BaCoF$_4$ [Cmc2$_1$] by hybrid DFT (HSE06) => lattice constant a 4.182 Å, lattice constant b 14.809 Å, lattice constant c 5.913 Å [lab value: a = 4.21, b = 14.628, c = 5.852 Å (diffraction, on the paper's own axes)]
caesium lithium sulphate [Pnma] by r2SCANh => lattice constant a 8.646 Å, lattice constant b 5.445 Å, lattice constant c 9.540 Å [lab value: a = 8.82, b = 5.456, c = 9.456 Å (diffraction, on the paper's own axes)]
gadolinium monosilicide [Pnma] by RPBE => lattice constant a 8.085 Å, lattice constant b 3.897 Å, lattice constant c 5.813 Å [lab value: a = 7.973, b = 3.858, c = 5.753 Å (diffraction, on the paper's own axes)]
dysprosium monoarsenide [Fm$\bar{3}$m] by r2SCAN+D4 => lattice constant a 5.785 Å [lab value: a = 5.789 Å (NaCl structure)]
Cs$_2$Hg$_3$I$_8$ [Cm] by vdW-DF-cx => lattice constant a 7.346 Å, lattice constant b 21.809 Å, lattice constant c 7.628 Å, cell angle β 110.35 degrees
aluminium [Fm$\bar{3}$m] by OFR2 => lattice constant a 3.991 Å [lab value: a = 4.04 Å]
EuCdGeS4 [Ama2] by r2SCAN0 => lattice constant a 10.331 Å, lattice constant b 10.232 Å, lattice constant c 6.450 Å
platinum(IV) selenide [P$\bar{3}$m1] by BEEF-vdW => lattice constant a 3.771 Å, lattice constant c 5.994 Å [lab value: a = 3.728, c = 5.081 Å (Cd(OH)2 type, 293 K, X-ray powder diffraction)]
PbCl2-type barium dibromide by AM05 => lattice constant a 8.252 Å, lattice constant b 4.990 Å, lattice constant c 9.918 Å [lab value: a = 8.276, b = 4.956, c = 9.919 Å (diffraction, on the paper's own axes)]
half-Heusler niobium iron antimonide by HSE06+D3 => lattice constant a 5.803 Å [lab value: a = 5.95 Å (half-Heusler, ceramic)]
monazite-(Nd) (neodymium orthophosphate) by BEEF-vdW => lattice constant a 6.473 Å, lattice constant b 7.058 Å, lattice constant c 8.229 Å, cell angle β 125.90 degrees [lab value: b = 6.95 Å (diffraction, on the paper's own axes)]
γ-CuI [F-43m] by DFT (r2SCAN) => lattice constant a 6.020 Å [lab value: a = 6.04 Å (cF8)]
α-chromium metal by r2SCAN+D3 => lattice constant a 2.938 Å [lab value: a = 2.88 Å (bcc, 298 K)]
NaCl-type ytterbium monophosphide by BEEF-vdW => lattice constant a 5.671 Å [lab value: a = 5.554 Å (NaCl type)]
K$_3$SmGa$_3$B$_{12}$S$_{12}$I [P6$_3$22] by revPBE => lattice constant a 13.205 Å, lattice constant c 9.462 Å [lab value: a = 12.921, c = 9.318 Å (293 K, diffraction)]
delta-dinickel silicide by AM05 => lattice constant a 4.890 Å, lattice constant b 3.702 Å, lattice constant c 6.996 Å [lab value: a = 5.009 Å (powder, X-ray diffraction, on the paper's own axes)]
L21 Ru$_2$VGe by r2SCANh => lattice constant a 5.971 Å
antimony telluride iodide [C2/m] by r2SCAN0 => lattice constant a 14.276 Å, lattice constant b 4.271 Å, lattice constant c 9.588 Å, cell angle β 130.06 degrees [lab value: a = 13.698, b = 4.229, c = 9.191 Å (monoclinic, single crystal, single-crystal XRD, on the paper's own axes)]
orthorhombic cesium lead tribromide by B3LYP => lattice constant a 8.621 Å, lattice constant b 11.997 Å, lattice constant c 8.382 Å [lab value: a = 5.874 Å (perovskite, on the paper's own axes)]
nickel thiophosphate [C2/m] by DFT-PBEsol => lattice constant a 5.728 Å, lattice constant b 9.919 Å, lattice constant c 6.649 Å, cell angle β 106.29 degrees [lab value: a = 5.816, b = 10.074, c = 6.621 Å (monoclinic layered, single crystal, 293 K, single-crystal XRD, on the paper's own axes)]
pyrite-type rhodium diselenide by revPBE+D3 => lattice constant a 5.980 Å [lab value: a = 5.982 Å (diffraction)]
cubic zirconium mononitride by rVV10 => lattice constant a 4.631 Å [lab value: a = 4.577 Å (fcc)]
scheelite-type calcium molybdenum oxide by RPBE => lattice constant a 5.363 Å, lattice constant c 11.853 Å [lab value: a = 5.23, c = 11.44 Å]
Cd$_4$As$_2$I$_3$ [Pa$\bar{3}$] by DFT (r2SCAN) => lattice constant a 13.140 Å [lab value: a = 12.993 Å (diffraction)]